DFT results

When Cu1 La1 Pd1 Sb2 (Cmme) is calculated with PBEsol, the density of states within about 0.4 eV of the Fermi energy is 0.412 states/eV per atom.

When substitutional lutetium on the cadmium site (Lu_Cd) in rocksalt cadmium oxide (substitution level 1/16) is calculated with PBEsol, the density of states within about 0.4 eV of the Fermi energy is 0.039 states/eV per atom.

When Na2AgTl3S6 (C2/m) is calculated with r2SCAN, the volume is 21.7 Å3/atom.

When AuAg2 (I4/mmm) is calculated with LDA, the density of states within about 0.4 eV of the Fermi energy is 0.273 states/eV per atom.

We ran HSE06 on the (110) surface of VNi2Al (P4/mmm) (5.6 Å film) (remark: doubtful: it includes the strain energy of another functional's geometry) and found that its surface formation energy is 2.10 J/m2.

We ran HSE06 on the Ge1 Mg1 Yb1(100) surface (Pnma) (3.6 Å thick) and found that its calculated bandgap is 0.60 eV.

We ran LDA on neutral tellurium on the indium site (Te_In) (6-fold site) in In2 Sb2 Se1 Te5 (Cm) (supercell size: 30 atoms) and found that its density of states within about 0.4 eV of the Fermi energy is 0.284 states/eV per atom.

When Ti8In2C3N3 (P-3m1) is calculated with rev-vdW-DF2, the density of states within about 0.4 eV of the Fermi energy is 0.352 states/eV per atom.

Experiment gives Ti2N (P42/mnm) a formation enthalpy of -397.4 kJ/mol (handbook value quoted as experimental). When δ′-dititanium nitride (I41/amd) is calculated with r2SCAN, the formation energy per atom is -1.45 eV per atom.

We ran HSE06 on the (001) surface plane of hafnium dodecaboride (HfB12) (Fm-3m) (11.0 Å thick) and found that its vacuum work function is 5.26 eV.

When the α-lead(II) chloride(001) surface (5.0 Å thick) is calculated with r2SCAN, the electron affinity χ is 4.73 eV.

When Cu2 Pd3 (I4/mmm) is calculated with EAM (force field), the volume is 13.7 Å3/atom.

When C2 Hf3 N1 (P-3m1) is calculated with vdW-DF3-opt2 (remark: doubtful: it includes the strain energy of another functional's geometry), the formation energy per atom is -1.43 eV per atom.

We ran r2SCAN on a sheet of Hf3TiS3Se5 and found that its electron affinity χ is 5.42 eV.

We ran BLYP on a slab cut parallel to the (110) plane of La1 Pd2 Zr1 (with a thickness of about 7 Å, orientation given in the ordered crystal's own axes) (remark: doubtful) and found that its density of states within about 0.2 eV of the Fermi energy is 0.879 states/eV per atom.

Experimentally, undoped BaZrO3 (cubic perovskite, Pm-3m) has a band gap of 5.3 eV. We ran LDA on substitutional bromine on the oxygen site (Br_O) (6-fold site) in barium zirconate (BaZrO3) (I4/mcm) (substitution level 1/24) and found that its calculated widest DOS gap near the Fermi level EF is 2.838 eV and its calculated energy separation between the highest filled and lowest empty states is 0.000 eV.

We ran LDA on the Ag2 Cd1 S1 Se3 Si1(010) surface (Cm) (8.2 Å thick) (remark: doubtful: it includes the strain energy of another functional's geometry) and found that its surface formation energy is 0.53 J/m2.

We ran vdW-DF2 on the La2 O5 Re1(100) surface (I4/m) (8.9 Å thick) and found that its ionisation energy is 3.04 eV.

We ran AM05 on a neutral As vacancy in ZrRhAs (F-43m) (24-atom cell, from the pure elements) (remark: doubtful: it includes the strain energy of another functional's geometry) and found that its formation enthalpy is 4.89 eV.

We ran mBEEF on a neutral Mg interstitial in MgY2Ni (P4/mmm) (32-atom cell, from the pure elements) (remark: doubtful: it includes the strain energy of another functional's geometry) and found that its formation enthalpy is 1.02 eV.

We ran PET-OMat-S (machine-learned potential) on Cu5 Ir1 Zr6 (Cmmm) (remark: without LO-TO splitting) and found that its highest Γ-point phonon frequency is 200 cm⁻¹.

We ran r2SCAN on the (010) surface of HfNbNiSi2 (C2/m) (3.8 Å film) and found that its vacuum work function is 4.38 eV.

We ran LDA on Cd1 Hg1 Mg3 Se1 Te4 (Cm) (remark: doubtful: it includes the strain energy of another functional's geometry) and found that its formation energy per atom is -0.63 eV per atom.

When MnCo2Ge (Fm-3m) is measured, the ordered moment is 3.25 μB (for Mn, XMCD). When Heusler MnCo2Ge is calculated with MVS, the density of states within about 0.4 eV of the Fermi energy is 0.535 states/eV per atom, the spin polarization ratio near the Fermi energy is -1.09 % and the maximum local spin moment is 3.318 μB.